Calculated properties

Calculations on Al2Ti (P-3m1) with DFT-PBEsol yield an average DOS within approximately ±0.2 eV of the Fermi level of 0.928 states/eV per atom, an isotropically averaged Drude plasma energy of 5.441 eV, a basal-plane Drude plasma energy ħω_p of 5.808 eV, a Drude ħω_p (c-axis component) of 4.618 eV, an orientationally averaged ρλ figure of merit of 7.752 10⁻¹⁶ Ω m² and a ρλ perpendicular to the c-axis of 6.958 10⁻¹⁶ Ω m².
With DFT (LDA), we obtain for MnCoPdNi (Pmmm) (-0.5% biaxial strain in the (001) plane) an average DOS within approximately ±0.2 eV of the Fermi level of 1.446 states/eV per atom, a degree of spin polarisation around EF of 4.45 % and a largest on-site spin moment of 2.848 μB.
With DFT-PBEsol, we obtain for VGe2Sb (R3m) an average DOS within approximately ±0.2 eV of the Fermi level of 0.750 states/eV per atom and a Fermi-surface average of vF of 2.508 10⁵ m/s.
Calculations on Hf2Se6Ta (P-3m1) (on the lattice of Hf2VSe6) with MS2 yield an average DOS within approximately ±0.2 eV of the Fermi level of 0.280 states/eV per atom.
In the lab, Hf (P63/mmc) shows a shear modulus of 54.7 GPa (298 K, ultrasonic interferometry), a Young's modulus of 138 GPa (hcp, 294 K), a C11 of 181.1 GPa (single crystal, 300 K), a C12 of 77 GPa (hexagonal, single crystal, 298 K) and a C13 of 65.8 GPa (hcp, single crystal, 73 K, contains 4.1 mass% Zr). Calculations on hcp Hf with DFT-PBE yield an average DOS within approximately ±0.2 eV of the Fermi level of 0.797 states/eV per atom, a Hill shear modulus of 55.09 GPa, a Hill-averaged Young's modulus of 141.3 GPa, a stiffness matrix element C11 of 179.9 GPa, a stiffness matrix element C12 of 72.84 GPa and a stiffness matrix element C13 of 68.61 GPa.
With WC, we obtain for AgSeTe2 (I4/mmm) (remark: doubtful) an average DOS within approximately ±0.2 eV of the Fermi level of 0.550 states/eV per atom.
Calculations on Zr4AgCu (C2/m) (+2.25% uniaxial strain along [010]) with DFT (LDA) yield an average DOS within approximately ±0.2 eV of the Fermi level of 0.673 states/eV per atom.
Calculations on GaTaSe4 (P2/m) with PBE+D3(BJ) yield an average DOS within approximately ±0.2 eV of the Fermi level of 0.301 states/eV per atom.
With DFT-PBEsol, we obtain for MoNbRu2 (P4/mmm) (+0.75% biaxial strain in the (100) plane) an average DOS within approximately ±0.2 eV of the Fermi level of 1.108 states/eV per atom, an E_strain of 2.463 meV/atom and a half-trace of the in-plane stress tensor (compression negative) of 3.413 GPa.
With DFT-PBEsol, we obtain for N2NbTi (C2/m) (-0.75% uniaxial strain along [010]) an average DOS within approximately ±0.2 eV of the Fermi level of 0.417 states/eV per atom, an E_strain of 0.748 meV/atom and a uniaxial stress (+ tensile, − compressive) of -2.977 GPa.
Calculations on Mn2Ti2VZn3 (Amm2) (+3% biaxial strain in the (001) plane) with DFT-PBEsol (remark: doubtful) yield an average DOS within approximately ±0.2 eV of the Fermi level of 0.727 states/eV per atom, a degree of spin polarisation around EF of 23.63 %, a largest on-site spin moment of 2.366 μB, an E_strain of 6.397 meV/atom and a half-trace of the in-plane stress tensor (compression negative) of 2.738 GPa.
Calculations on BiSbSe3 (Immm) with DFT-PBE yield an average DOS within approximately ±0.2 eV of the Fermi level of 0.580 states/eV per atom.
Calculations on I3N3Pb2Zr2 (Pmm2) with DFT-PBE yield an average DOS within approximately ±0.2 eV of the Fermi level of 0.426 states/eV per atom.
With DFT-PBEsol, we obtain for LaTl2 (P63/mmc) an average DOS within approximately ±0.2 eV of the Fermi level of 0.612 states/eV per atom.
With DFT (LDA), we obtain for AsB2N (Cm) an average DOS within approximately ±0.2 eV of the Fermi level of 0.179 states/eV per atom and a Fermi-surface average of vF of 5.251 10⁵ m/s.
Calculations on Cu2In5 (I4/mmm) with DFT-r2SCAN yield an average DOS within approximately ±0.2 eV of the Fermi level of 0.422 states/eV per atom.
Calculations on NiSi4TiZr2 (Pm) (-2% uniaxial strain along [010]) with DFT-r2SCAN yield an average DOS within approximately ±0.2 eV of the Fermi level of 0.453 states/eV per atom, an E_strain of 3.838 meV/atom and a uniaxial stress (+ tensile, − compressive) of -3.836 GPa.
With optB86b-vdW, we obtain for ReTe4W (P-6m2) (at 0.5 GPa) an average DOS within approximately ±0.2 eV of the Fermi level of 0.551 states/eV per atom, a degree of spin polarisation around EF of 20.94 % and a largest on-site spin moment of 0.464 μB.
With DFT-PBEsol, we obtain for MoN4Zr3 (Cmmm) (at 3 GPa) an average DOS within approximately ±0.2 eV of the Fermi level of 0.314 states/eV per atom.
With WC, we obtain for ordered Ta0.5Nb0.5P (R-3m) an average DOS within approximately ±0.2 eV of the Fermi level of 0.737 states/eV per atom and a Fermi-surface average of vF of 6.134 10⁵ m/s.
With DFT-PBE, we obtain for PbZrTe3 (P63/mmc) (remark: doubtful) an average DOS within approximately ±0.2 eV of the Fermi level of 0.430 states/eV per atom.
Calculations on Fe4Sb2Zr3 (P-62m) (at 1.5 GPa) with DFT-PBEsol yield an average DOS within approximately ±0.2 eV of the Fermi level of 0.812 states/eV per atom.
Calculations on BGaNSb (R3m) with optB86b-vdW yield an average DOS within approximately ±0.2 eV of the Fermi level of 0.130 states/eV per atom.
With DFT-PBEsol, we obtain for D019 Ti3Ga (P63/mmc) (remark: doubtful) an average DOS within approximately ±0.2 eV of the Fermi level of 0.742 states/eV per atom.
Experimentally, Rh (Fm-3m) has a shear modulus of 147 GPa (fcc, 298 K, annealed), a Young's modulus of 379 GPa (293 K, low reliability), a C11 of 413 GPa (single crystal) and a C12 of 193.5 GPa (single crystal, 300 K). Calculations on Rh (Fm-3m) with DFT-PBEsol yield an average DOS within approximately ±0.2 eV of the Fermi level of 1.291 states/eV per atom, a Fermi-surface average of vF of 6.164 10⁵ m/s, a Hill shear modulus of 177.0 GPa, a Hill-averaged Young's modulus of 443.2 GPa, a stiffness matrix element C11 of 474.5 GPa and a stiffness matrix element C12 of 209.2 GPa.
With DFT-PBEsol, we obtain for HgPd3 (I4/mmm) an average DOS within approximately ±0.2 eV of the Fermi level of 0.869 states/eV per atom and a Fermi-surface average of vF of 3.165 10⁵ m/s.
With DFT-r2SCAN, we obtain for HfN (P63/mmc) (-0.8% uniaxial strain along [0001]) an average DOS within approximately ±0.2 eV of the Fermi level of 0.232 states/eV per atom, an E_strain of 1.409 meV/atom and a uniaxial stress (+ tensile, − compressive) of -4.615 GPa.
With DFT-r2SCAN, we obtain for NbSe2Te2W (P-6m2) an average DOS within approximately ±0.2 eV of the Fermi level of 0.558 states/eV per atom.
Calculations on CoFeNiPt (Pmmm) with DFT-PBE (remark: doubtful) yield an average DOS within approximately ±0.2 eV of the Fermi level of 0.730 states/eV per atom.
With WC, we obtain for Ag3In (Fm-3m) (on the lattice of InSn3) an average DOS within approximately ±0.2 eV of the Fermi level of 0.377 states/eV per atom.
With PBE+D3(BJ), we obtain for STaTe (P-6m2) (on the lattice of ReSTe) an average DOS within approximately ±0.2 eV of the Fermi level of 0.942 states/eV per atom.
In experiments on unstrained VAu4 (I4/m), the ordered moment is 1 μB (for V, pulsed-field magnetization). With DFT (LDA), we obtain for VAu4 (I4/m) (+2.4% biaxial strain in the (110) plane) an average DOS within approximately ±0.2 eV of the Fermi level of 0.964 states/eV per atom, a degree of spin polarisation around EF of 72.98 %, a largest on-site spin moment of 1.805 μB, an E_strain of 10.39 meV/atom and a half-trace of the in-plane stress tensor (compression negative) of 3.999 GPa.